DFT results

1. Ga3Al2N5 (I-4m2, tetragonal), P = 4 GPa: TPSS computed direct gap Eg,dir 2.556 eV [lab value: Al0.4Ga0.6N (alloy, wurtzite, P63mc): band gap = 4.22 eV (film, 295 K, optical transmission)]
2. InGa3P3As (Amm2, orthorhombic), +1% [001] uniaxial strain: HSE06 lowest optical phonon frequency at Γ (imaginary shown as negative) 62.77 cm-1
3. In4NPSb2 (I-4, tetragonal): PET-OMat-S (machine-learned potential) Hill shear modulus 25.30 GPa, isotropic Young's modulus in the Voigt–Reuss–Hill (VRH) scheme 65.47 GPa, C11 77.70 GPa, C12 41.76 GPa, C13 41.66 GPa, C33 71.82 GPa
4. HfAuMg2 (F-43m, cubic): LDA (remark: without LO-TO splitting) highest phonon wavenumber at q = 0 (without LO–TO splitting) 295 cm-1
5. Ir3Si (P4/mmm, tetragonal): r2SCAN mean atomic volume 13.6 Å^3/atom
6. MnAl2 (P6/mmm, hexagonal): LDA+SOC (remark: not the ground state) electronic density of states near the Fermi level (within about 0.2 eV) 0.853 states/eV per atom, maximum site-projected spin moment 1.970 μ_B, maximum magnitude of the site-projected orbital moment 0.005 μ_B
7. CuGaTeS (Cc, monoclinic): r2SCAN+rVV10+SOC mean atomic volume 22.3 Å^3/atom
8. Sn5Si3 (Cm, monoclinic): HSE06 mean atomic volume 28.9 Å^3/atom
9. Ba4SnSiO8 (Pm, monoclinic): optB86b-vdW (remark: doubtful) hole effective mass mh* harmonically averaged over directions 4.899 m_e
10. Cs2MoOBr5 (I4mm, tetragonal), +1.5% (001) biaxial strain: N12-SX total magnetic moment per atom 0.11 μB/atom
11. XeF2 (xenon difluoride) (I4/mmm, tetragonal), P = 6 GPa: vdW-DF3-opt1 (remark: without LO-TO splitting) highest phonon wavenumber at q = 0 (without LO–TO splitting) 491 cm-1
12. NbTi2Se6 (R-3): r2SCAN+D3(BJ)-ATM electronic density of states near the Fermi level (within about 0.2 eV) 0.465 states/eV per atom
13. Sc2O2S (P-3m1): PBEsol lowest optical phonon frequency at Γ (imaginary shown as negative) 194.6 cm-1, ε∞ (isotropic average) 6.483, isotropically averaged refractive index n(λ → ∞) 2.546, optical anisotropy Δn (ne − no) -0.030
14. Sr2RuH6 (Fm-3m, cubic), +2% (001) biaxial strain: r2SCAN lowest optical phonon frequency at Γ (imaginary shown as negative) 126.8 cm-1, ε∞ (isotropic average) 3.956, isotropically averaged refractive index n(λ → ∞) 1.989, optical anisotropy Δn (ne − no) -0.007
15. Cd4Se2STe (Pm, monoclinic): DSH computed band-gap energy 1.56 eV
16. V4GaGeC2 (P-6m2, hexagonal): r2SCAN unit-cell edge length a 2.958 Å, c-axis length 12.40 Å, ρ 6.537 g/cm³, average nearest-neighbor distance 2.176 Å
17. Nb2VBi (P4/mmm, tetragonal): HSEsol+SOC computed band-gap energy 0.00 eV
18. AgInTe2 (silver indium telluride) (I-42d, tetragonal), +0.75% [110] uniaxial strain: HSE06 mean strain normal to the load axis -0.241 %
19. Sc3GaO (Pm-3m), on the lattice of Sc3FeO: r2SCAN (remark: without LO-TO splitting) highest phonon wavenumber at q = 0 (without LO–TO splitting) 508 cm-1
20. Mn2PtGe (P4/mmm, tetragonal), -1.2% [100] uniaxial strain: PBEsol lowest optical phonon frequency at Γ (imaginary shown as negative) 132.0 cm-1
21. Ba2Al2Se5 (P-3m1, trigonal): rVV10 lowest optical phonon frequency at Γ (imaginary shown as negative) 44.57 cm-1
22. HgZn3S2Se2 (Pmm2, orthorhombic): BEEF-vdW Debye temperature ΘD from the average sound velocity 239.9 K
23. W2S3Te (Pm, monoclinic): HSE06+D3(BJ) computed direct gap Eg,dir 1.923 eV, Hill shear modulus 52.16 GPa, isotropic Young's modulus in the Voigt–Reuss–Hill (VRH) scheme 126.0 GPa, Poisson's ratio (Voigt–Reuss–Hill average) 0.208
24. CdMg3S2Te2 (Pm, monoclinic): r2SCAN (remark: without LO-TO splitting) highest phonon wavenumber at q = 0 (without LO–TO splitting) 349 cm-1
25. NaLiMg2B2N4 (C222): PBEsol mean atomic volume 13.6 Å^3/atom
26. Be2Si2As3P (C2, monoclinic): HSE06 (remark: doubtful: it includes the strain energy of another functional's geometry) enthalpy of mixing ΔH_mix from the I-42d end members BeSiP2 and BeSiAs2 4.235 meV/atom
27. Ra2LaSbO6 (R-3, rhombohedral), +0.75% [11-20] uniaxial strain: PBEsol (remark: without LO-TO splitting) highest phonon wavenumber at q = 0 (without LO–TO splitting) 699 cm-1
28. Hf2SiN (Immm): MN15-L electronic density of states near the Fermi level (within about 0.2 eV) 0.403 states/eV per atom, ⟨vF⟩ 4.666 10⁵ m/s
29. MoOBr2I2 (C2/m, monoclinic), +0.75% (001) biaxial strain: r2SCAN+rVV10 electronic density of states near the Fermi level (within about 0.2 eV) 0.249 states/eV per atom, strain-induced change in total energy 1.238 meV/atom, average in-plane stress (σxx + σyy)/2 (tensile > 0) 0.996 GPa
30. TiNiCo4 (F-43m, cubic): PBEsol electronic density of states near the Fermi level (within about 0.2 eV) 1.562 states/eV per atom, spin polarization P close to the Fermi level -69.53 %, maximum site-projected spin moment 1.353 μ_B
31. K2MgGeCl6 (R-3, rhombohedral): PET-OMat-S (machine-learned potential) lowest optical phonon frequency at Γ (imaginary shown as negative) -27.77 cm-1
32. V3Mo3Sn2 (R32, rhombohedral): AM05 mean atomic volume 15.5 Å^3/atom